First-principles data

* ZrTa5C3 (P3m1): r2SCAN+D3(BJ)-ATM density of electronic states g(E) within roughly 0.2 eV on either side of the Fermi level 0.390 states/eV per atom
* CsCl-type RuTi, uniaxially strained by -4.5% along [111], zero transverse strain: WC density of electronic states g(E) within roughly 0.2 eV on either side of the Fermi level 0.255 states/eV per atom, average vF 7.495 10⁵ m/s
* SnAg4Sb (P4/mmm), under biaxial strain of +1.5% in the (110) plane, other dimensions fixed: PBEsol density of electronic states g(E) within roughly 0.2 eV on either side of the Fermi level 0.334 states/eV per atom, ΔE vs. the undeformed cell 5.518 meV/atom, mean in-plane stress σ∥ (positive = tensile) 2.914 GPa
* ordered Zr2Ge0.5Si0.5 (I422), (100) in-plane biaxial strain of -4.5%: r2SCAN density of electronic states g(E) within roughly 0.2 eV on either side of the Fermi level 0.415 states/eV per atom, ΔE vs. the undeformed cell 74.13 meV/atom, mean in-plane stress σ∥ (positive = tensile) -14.17 GPa
* Sn2Zn2LaBa (P-3m1), in the unit cell of BaSrZn2Sn2: r2SCAN density of electronic states g(E) within roughly 0.2 eV on either side of the Fermi level 0.427 states/eV per atom, orientationally averaged unscreened plasma frequency 2.179 eV, unscreened plasma energy in the basal plane 2.656 eV, orientationally averaged ρλ figure of merit 34.28 10⁻¹⁶ Ω m², ρλ perpendicular to the c-axis 23.17 10⁻¹⁶ Ω m²
* Eu2O2Se (P-3m1): PBEsol+SOC density of electronic states g(E) within roughly 0.2 eV on either side of the Fermi level 1.801 states/eV per atom, maximum local spin moment 6.060 μ_B, maximum on-site orbital magnetic moment (absolute value) 0.949 μ_B
* InTi6Sb2 (P-62m): BLYP density of electronic states g(E) within roughly 0.2 eV on either side of the Fermi level 0.603 states/eV per atom
* ScTiP2 (R-3m), at 10 GPa: PBEsol density of electronic states g(E) within roughly 0.2 eV on either side of the Fermi level 0.457 states/eV per atom, average vF 4.811 10⁵ m/s
* CrTa3 (P4/mmm), (100) in-plane biaxial strain of +1%: r2SCAN density of electronic states g(E) within roughly 0.2 eV on either side of the Fermi level 1.183 states/eV per atom, average vF 4.275 10⁵ m/s, ΔE vs. the undeformed cell 1.775 meV/atom, mean in-plane stress σ∥ (positive = tensile) 2.075 GPa
* Pt5W (P-62m), under 6 GPa pressure: r2SCAN+SOC density of electronic states g(E) within roughly 0.2 eV on either side of the Fermi level 0.976 states/eV per atom
* NbW (Cmmm): r2SCAN+D3(BJ) density of electronic states g(E) within roughly 0.2 eV on either side of the Fermi level 0.632 states/eV per atom, average vF 7.414 10⁵ m/s, orientationally averaged unscreened plasma frequency 8.178 eV, orientationally averaged ρλ figure of merit 6.764 10⁻¹⁶ Ω m²
* Cu2Sb-type manganese aluminum germanide, +1% [001] uniaxial strain: vdW-DF-cx density of electronic states g(E) within roughly 0.2 eV on either side of the Fermi level 0.444 states/eV per atom, electron spin polarization in an energy window around EF 3.01 %, maximum local spin moment 2.197 μ_B [measured: unstrained MnAlGe (P4/nmm): ordered moment 1.4 μB (powder, for Mn, neutron diffraction)]